First-principles data

According to GFN1-xTB (tight binding), hcp titanium (+2.4% biaxial strain in the (0001) plane) has a V/N of 18.8 Å3/atom. Experimentally, unstrained Ti (P63/mmc) has a volume of 17.66 Å³/atom (diffraction).
According to DFT-PBEsol, NbTaSi2 (space group Pmm2) has a V/N of 15.6 Å3/atom.
According to DFT-PBE, defect chalcopyrite cadmium gallium telluride has a V/N of 33.5 Å3/atom. As measured, it has a volume of 31.32 Å³/atom (diffraction).
At the PET-OMat-S (machine-learned potential) level, AlInPAs (space group R3m) (+0.8% biaxial strain in the (11-20) plane) shows a V/N of 25.2 Å3/atom.
According to rVV10, Si7C9 (space group Pmm2) (at 0.5 GPa) has a V/N of 13.7 Å3/atom.
According to DFT-PBE, LiSr2InSb2 (space group Pmn21) has a V/N of 31.0 Å3/atom.
According to DFT (LDA), CdCl2 (cadmium(II) chloride) (space group R-3m) (+1.5% biaxial strain in the (0001) plane) has a V/N of 23.8 Å3/atom. As measured, unstrained CdCl2 (R-3m) has a volume of 24.94 Å³/atom (diffraction).
According to PET-OMat-S (machine-learned potential), rammelsbergite (nickel diarsenide) has a V/N of 16.6 Å3/atom. In the lab, NiAs2 (Pnnm) shows a volume of 16.29 Å³/atom (diffraction).
At the DFT-PBEsol level, K5LiSe3 (space group P-62m) shows a V/N of 34.4 Å3/atom.
At the SevenNet-l3i5 (machine-learned potential) level, Pb4FeTaO8 (space group Cmmm) shows a V/N of 14.9 Å3/atom.
At the DFT-PBEsol level, L12 ScGa3 (space group Pm-3m) shows a V/N of 16.7 Å3/atom. Experiment gives ScGa3 (Pm-3m) a volume of 17.17 Å³/atom (diffraction).
At the PBE+U level, FeAl3O6 (space group Pc) shows a V/N of 9.2 Å3/atom.
According to MACE-MPA-0 (machine-learned potential), Y2Ga3N5 (space group I4/mmm) has a V/N of 12.4 Å3/atom.
According to PBE+D3(BJ), I-gold monobromide has a V/N of 28.0 Å3/atom. Experiment gives it a volume of 27.85 Å³/atom (diffraction).
According to r²SCAN+D3(BJ), InAlPSb (space group R3m) (+1% biaxial strain in the (0001) plane) has a V/N of 27.5 Å3/atom.
At the DFT (r2SCAN) level, GeAs2S2Te2 (space group Imm2) shows a V/N of 25.3 Å3/atom.
According to DFT (LDA), MgZn (space group P-6m2) (+0.75% biaxial strain in the (0001) plane) has a V/N of 17.2 Å3/atom.
According to PET-MAD-S 1.6 (machine-learned potential), trigonal LN (+1.5% biaxial strain in the (0001) plane) has a V/N of 10.8 Å3/atom. Experiment gives unstrained LiNbO3 (R3c) a volume of 10.62 Å³/atom (diffraction).
At the PET-OMat-S (machine-learned potential) level, NbTa5IrPt (space group Pmm2) shows a V/N of 17.4 Å3/atom.
At the PBE+D3(BJ) level, ReSeTe (space group P63mc) shows a V/N of 21.2 Å3/atom.
At the DFT-PBEsol level, K5Sr2Bi3 (space group I4/mmm) shows a V/N of 42.8 Å3/atom.
According to PBE+D3(BJ), In9Al2GaTe3Se9 (space group P31m) (+1% biaxial strain in the (0001) plane) has a V/N of 30.3 Å3/atom.
According to DFT-PBE, cubic CsPbF3 (space group Pm-3m) (-0.5% uniaxial strain along [111]) has a V/N of 23.1 Å3/atom. Experimentally, unstrained CsPbF3 (Pm-3m) has a volume of 21.77 Å³/atom (diffraction).
According to DFT-PBE, In2Ga4As5Sb (space group P3m1) (-1% uniaxial strain along [11-20]) has a V/N of 27.1 Å3/atom.